Calculated properties

When V9Zn2Si16 (vanadium zinc silicide) (P1, no. 1) (pair in the far arrangement) is calculated with PBEsol, the average DOS within approximately ±0.4 eV of the Fermi level is 0.457 states/eV per atom.

When a neutral Sc-on-La antisite (site 1 of 2) in La3Y2ScTe6 (C2/m) (36-atom cell) is calculated with HSE06, the average DOS within approximately ±0.4 eV of the Fermi level is 0.570 states/eV per atom.

When the (001) face of Y4Ga2N (yttrium gallium nitride) (I4/mmm, no. 139) (thickness t = 22.3 Å) is calculated with HSE06, the calculated VBM–CBM gap is 0.00 eV.

We ran HSE06 on the (11-20) surface of Ti4SiC2S (P-6m2) (4.6 Å film) and found that its calculated VBM–CBM gap is 0.00 eV.

When the Bi2InSbTe6 (010) surface (Imm2, no. 44) (thickness t = 9.5 Å) is calculated with BEEF-vdW (remark: doubtful: the cells may differ in a second way, such as a distortion that only some of them made, so their differences needn't come from the stated change), the vacuum work function is 4.41 eV.

We ran HSE06 on a neutral vacancy on the nitrogen sublattice (V_N) in CaRhN (calcium rhodium nitride) (P42/mmc, no. 131) (24 atoms per supercell) and found that its average DOS within approximately ±0.4 eV of the Fermi level is 0.440 states/eV per atom.

We ran HSE06 on the (110) surface of Ti5WRu4 (P4/mmm) (8.6 Å film) and found that its vacuum work function is 4.66 eV.

When a neutral vacancy on the nickel sublattice (V_Ni) (4-fold site) in ScNi6P4 (scandium nickel phosphide) (P-6m2, no. 187) (33 atoms per supercell) is calculated with HSE12s, the average DOS within approximately ±0.4 eV of the Fermi level is 0.313 states/eV per atom.

When KAu2PSe4 (I222, no. 23) is calculated with evGW0@r2SCAN, the calculated widest DOS gap near the Fermi level EF is 2.169 eV and the calculated HOMO-LUMO energy gap ΔEHL is 2.169 eV.

When the (010) face of Sr2Au2Sb (strontium gold antimonide) (Immm, no. 71) (thickness t = 9.9 Å) is calculated with r2SCAN+SOC (remark: doubtful), the average DOS within approximately ±0.2 eV of the Fermi level is 0.394 states/eV per atom.

When tellurium replacing copper (Te_Cu) (site 2 of 2) in BaCu3O4 (barium copper oxide) (Cmmm, no. 65) (1 of 12 replaced) is calculated with EV93, the net spin magnetic moment per cell is 2.962 Bohr magnetons and the maximum local spin moment is 0.473 Bohr magnetons.

We ran HSE06 on In3BP4 (Pmm2, no. 25) and found that its calculated VBM–CBM gap is 1.12 eV.

We ran MACE-MPA-0+D3(BJ) (machine-learned potential) on Ba2SrIn2P4 (C2/m) and found that its ΔHf is -0.81 eV/atom.

When the (11-20) face of Ti-Ni-Cu compound Ti2Ni3Cu (P-3m1, no. 164) (thickness t = 8.3 Å) is calculated with optB86b-vdW, the vacuum work function is 4.35 eV.

We ran SOGGA on hafnium replacing titanium (Hf_Ti) in Ti-V compound TiV7 (R-3m, no. 166) (1 of 4 replaced) and found that its average DOS within approximately ±0.4 eV of the Fermi level is 1.639 states/eV per atom.

When the (101) face of Sr-Ru-Ga compound SrRuGa (P4/nmm, no. 129) (thickness t = 3.8 Å) is calculated with PBEsol, the E_surf is 1.12 J/m^2.

When the BaAg2BSe4 (100) surface (I-42m, no. 121) (thickness t = 6.8 Å) is calculated with HISS, the average DOS within approximately ±0.2 eV of the Fermi level is 0.266 states/eV per atom.

When aluminum replacing palladium (Al_Pd) (4-fold site) in Pd2Si (palladium silicide) (P31m, no. 157) (1 of 18 replaced) is calculated with r²SCAN (remark: doubtful), the energy of substitution is 1.25 eV.

When a (001)-oriented film of Li-Cu-Sn compound Li2CuSn2 (thickness of about 10 Å, with substitution of the outermost Li by In) is calculated with LDA (remark: doubtful), the average DOS within approximately ±0.2 eV of the Fermi level is 0.425 states/eV per atom.

When HfZrSi2 (Pmc21) is calculated with PBEsol, the average DOS within approximately ±0.4 eV of the Fermi level is 0.290 states/eV per atom and the formation energy referenced to the Pnma phases of HfSi and ZrSi is 0.581 meV atom⁻¹.

When the (001) face of Sc2InN3 (scandium indium nitride) (P4/nmm, no. 129) (thickness t = 13.6 Å) is calculated with vdW-DF2, the VBM depth below vacuum is 4.41 eV.

We ran PBEsol on Rb2MgHF3 (Immm, no. 71) and found that its transverse sound velocity vt of the polycrystalline aggregate is 2.355 km s⁻¹ and its θD from the mean sound velocity is 308.6 K.

When Sn (P63/mmc, no. 194) is calculated with PET-OMAD-S (machine-learned potential), the average volume per atom is 34.8 Å^3/atom. Measurements on Sn (I41/amd) find a volume of 27.06 Å³/atom (298 K, diffraction).

We ran PBEsol on the (101) surface of Ra2TeH2 (I4/mmm) (8.5 Å film) and found that its VBM depth below vacuum is 2.67 eV.